DFT results

(1 1 1)-oriented Rb2SbCl6 surface in Fm-3m, No. 225, thickness t = 17.5 Å
functional: r²SCAN+rVV10
E_surf: 0.16 J/m2

(1 1 0)-oriented rutile tin dioxide surface in P42/mnm, No. 136, thickness t = 6.7 Å
functional: DFT (LDA)
ionization energy: 7.93 eV
measured: SnO2 (rutile, P42/mnm): ionisation energy = 8.5 eV

(0 1 0)-oriented ordered Mo0.75W0.25Si2 surface in Immm, No. 71, thickness t = 11.8 Å
functional: DFT-PBE
E_surf: 2.35 J/m2

Si4Ge3C in P-43m, No. 215
functional: PET-MAD-S 1.6 (machine-learned potential)
maximum zone-centre vibrational frequency of the computational cell: 585.0 cm^-1
formation energy referenced to the F-43m phases of SiGe and SiC: 264.3 meV atom⁻¹

(1 0 0)-oriented ordered Cd0.8Zn0.2Te surface in Imm2, No. 44, thickness t = 9.2 Å
functional: DFT-r2SCAN
remark: doubtful: it includes the strain energy of another functional's geometry
E_surf: 0.27 J/m2

indium monosulfide in P63/mmc, No. 194, sheet, 1-layer slab
functional: PBE+D3(BJ)
harmonic average of the effective mass of holes over crystal directions: 5.087 m_e

(11-20)-oriented TiV3Al2C2 surface in P3m1, No. 156, thickness t = 5.8 Å
functional: DFT-PBEsol
density of electronic states g(E) within roughly 0.2 eV on either side of the Fermi level: 0.688 states/eV per atom

Hf4CN in Cmmm, (010) surface, 3.8 Å film
functional: r²SCAN+rVV10
remark: doubtful: it includes the strain energy of another functional's geometry
E_surf: 2.54 J/m2

rutile germania in P42/mnm, No. 136, P-for-O substitution, sublattice concentration 1/16
functional: r²SCAN0
theoretical HOMO-LUMO energy gap ΔEHL: 2.360 eV
net spin magnetization integrated over the cell: 0.999 μB
largest atomic spin magnetic moment: 0.453 μB

GdYN2 in P4/mmm, No. 123
functional: SevenNet-0 (machine-learned potential)
lowest Γ-point phonon frequency excluding acoustic modes (imaginary reported as negative): 131.7 cm^-1

PbSnSTe in R3m, No. 160
functional: DFT-r2SCAN
theoretical energy band gap: 0.43 eV

antimony sulfide in R-3m, No. 166, sheet, 2 monolayers
functional: DFT-HSE06
ionization energy: 5.86 eV

(11-20)-oriented ordered AlP0.5As0.5 surface in R3m, No. 160, thickness t = 4.0 Å
functional: PET-OMAD-S+D3(BJ) (machine-learned potential)
E_surf: 0.99 J/m2

Y2GeI2 in R-3m, No. 166, sheet, 3 monolayers
functional: r²SCAN+rVV10
ionization energy: 4.73 eV

(11-20)-oriented ordered Ga0.5Al0.5N surface in R3m, No. 160, thickness t = 9.4 Å
functional: HSEsol
theoretical energy band gap: 3.28 eV

D03 Fe3Ga in Fm-3m, (110) surface, 8.0 Å film
functional: DFT-PBEsol
average nearest-neighbor distance: 2.415 Å
distance between the top and bottom atomic planes of the slab: 6.599 Å
shortest interatomic distance d_min: 2.372 Å